Computed values

compound  symmetry  system  measured  theory  remark  calculated bandgap energy [eV]
Cd2HgSeTe2  Cmc21  (010) surface, 7.8 Å film  -  r²SCAN  -  1.49
ZrMo₂SiC₄  P3m1  (112̄0) facet, 6.8 Å film  -  AM05  -  0.00
Rh2Pd3  -  (0001) film, about 11 Å thick ({111} on the underlying cubic axes), with Ru for the outermost Rh  -  PBEsol+SOC  -  0.00
Au₂Ga₂Sb  P6₃/mmc  (0001) facet, 6.4 Å film  -  MGGAC  -  0.00
Zr₆SiSb₂  P6̄2m  (101̄0) facet, 13.0 Å film  -  optPBE-vdW  -  0.00
YPd₂Si₂  -  film with its surfaces parallel to the (100) planes, about 8 Å thick, with Au for the outermost Pd  -  HSEsol  -  0.00
HfTi₂C  Cmmm  -  -  mBEEF  -  0.00
ZnSe  P4₂/mnm  (110) facet, 12.1 Å film  bulk ZnSe (phase not stated): band gap 2.82 eV (direct, low temperature)  HSEsol  doubtful: the cell's symmetry or starting geometry may have kept it from a lower structure  0.41
ScS  P6₃/mmc  (112̄0) facet, 7.2 Å film  bulk ScS (Fm-3m): band gap 0 eV (a metal, no gap)  LDA  -  0.00
Ta10W  C2/m  -  -  LDA  -  0.00
Mn₂Ag₂AlS₆  -  film with its surfaces parallel to the (010) planes, about 10 Å thick (on the ordered crystal's own axes), with Se for the outermost S  -  r²SCAN  -  0.00
Rb₂CdCl₂Br₂  I4/mmm  -  -  HSE06  -  4.05
TiCo₂Ga₃  Cmcm  -  -  PBEsol  -  0.00
GeSi5  P2/c  (001) surface, 4.1 Å film, hydrogen-capped  -  sX-LDA  -  3.05
TiNb₃CN₃  R3m  -  -  HSE03  -  0.00
ordered Hf₀.₈Zr₀.₂C  I4/m  (001) facet, 9.2 Å film  -  HISS  -  0.00
Nb2Pt3  Immm  (001) surface, 14.2 Å film  -  r²SCAN+SOC  -  0.00
GaNbO₄  Pnc2  (110) facet, 8.5 Å film  -  TASK  -  4.11
Ca₃Mg₃In₂Ga  -  film with its surfaces parallel to the (101̄0) planes, about 14 Å thick (on the ordered crystal's own axes), with Sr for the outermost Ca  -  HISS  -  0.00
Pd₈Cd₅Au₃Bi₂  Cm  -  -  HSE06  -  0.00
V₃PtN  C2/m  (100) facet, 8.8 Å film  -  HSE03  -  0.00
L21 ZrCo₂Al  -  -  -  HSE06  -  0.00
Au₅CuSn₆  P3̄1m  (112̄0) facet, 7.4 Å film  -  HSE06  -  0.00
Ti₆Ru₅Ir  Immm  -  -  HSE06  -  0.00